rock-salt ScSb (Fm-3m), at 6 GPa
functional: MACE-MPA-0 (machine-learned potential)
volume per atom: 24 Å³ per atom
observed: ScSb (Fm-3m) at ambient pressure: volume = 24.87 Å³/atom (diffraction)

NaCl-type LaP
functional: DFT (PBE)
volume per atom: 28 Å³ per atom
observed: volume = 27.18 Å³/atom (diffraction)

rock-salt ScS (Fm-3m)
functional: r2SCAN meta-GGA
volume per atom: 18 Å³ per atom
observed: volume = 17.23 Å³/atom (diffraction)

tetragonal In2GaP3 (I-4m2)
functional: DFT (PBEsol)
volume per atom: 24 Å³ per atom

ceria (CeO2) (Fm-3m), -2% biaxial strain in the (001) plane
functional: r2SCAN meta-GGA
volume per atom: 13 Å³ per atom
observed: unstrained CeO2 (Fm-3m): volume = 13.18 Å³/atom (298 K, diffraction)

griceite (LiF), at 6 GPa
functional: r2SCAN meta-GGA
volume per atom: 7 Å³ per atom
observed: LiF (Fm-3m) at ambient pressure: volume = 8.17 Å³/atom (diffraction)

KYS2 (R-3m)
functional: DFT (PBEsol)
volume per atom: 25 Å³ per atom
observed: volume = 25.54 Å³/atom (293 K, diffraction)

tetragonal CaPd2Ge2 (I4/mmm)
functional: SCAN
volume per atom: 19 Å³ per atom

zinc-blende ZnSe, at 3 GPa
functional: Stillinger-Weber (force field)
volume per atom: 22 Å³ per atom
observed: ZnSe (F-43m) at ambient pressure: volume = 22.55 Å³/atom (diffraction)

rock-salt SrO (Fm-3m), -2% biaxial strain in the (001) plane
functional: PET-OMat-S (machine-learned potential)
volume per atom: 17 Å³ per atom
observed: unstrained SrO (Fm-3m): volume = 17.18 Å³/atom (diffraction)

K3IO (Pm-3m)
functional: PET-MAD-S 1.6 (machine-learned potential)
volume per atom: 30 Å³ per atom
observed: volume = 29.49 Å³/atom (diffraction)

zinc-blende ZnTe, +2% uniaxial strain along [111]
functional: PET-OMAD-S+D3(BJ) (machine-learned potential)
volume per atom: 27 Å³ per atom
observed: unstrained ZnTe (F-43m): volume = 28.22 Å³/atom (diffraction)

CaF2 (Fm-3m), at 16 GPa
functional: PET-OMAD-S (machine-learned potential)
volume per atom: 12 Å³ per atom
observed: CaF2 (Fm-3m) at ambient pressure: volume = 13.50 Å³/atom (100 K, diffraction)

hcp Li (P63/mmc)
functional: r2SCAN meta-GGA
volume per atom: 21 Å³ per atom
observed: volume = 21.34 Å³/atom (78 K, diffraction)

layered LiCoO2
functional: DFT (PBEsol)
volume per atom: 8 Å³ per atom
observed: volume = 8.06 Å³/atom (diffraction)

TaNb2CN2 (P-6m2)
functional: SevenNet-l3i5 (machine-learned potential)
volume per atom: 11 Å³ per atom

cubic Ni3InN (Pm-3m)
functional: PBE+rVV10L
volume per atom: 12 Å³ per atom

zinc-blende ZnS, +2% biaxial strain in the (001) plane
functional: Stillinger-Weber (force field)
volume per atom: 20 Å³ per atom
observed: unstrained ZnS (F-43m): volume = 19.84 Å³/atom (diffraction)

rhombohedral Ca2AsBr (R-3m)
functional: DFT-LDA
volume per atom: 26 Å³ per atom

Ge2STe (R-3m)
functional: DFT (PBEsol)
volume per atom: 22 Å³ per atom

hexagonal CuS (P63/mmc)
functional: PET-OMat-S (machine-learned potential)
volume per atom: 15 Å³ per atom
observed: CuS (Cmcm): volume = 16.71 Å³/atom (8 K, diffraction)

rhombohedral NaInO2 (R-3m)
functional: PET-OMAD-S (machine-learned potential)
volume per atom: 12 Å³ per atom

cubic Cu3VSe4 (P-43m)
functional: PET-OMAD-S (machine-learned potential)
volume per atom: 21 Å³ per atom

zinc-blende InP
functional: PET-OMAD-S (machine-learned potential)
volume per atom: 25 Å³ per atom
observed: volume = 25.41 Å³/atom (diffraction)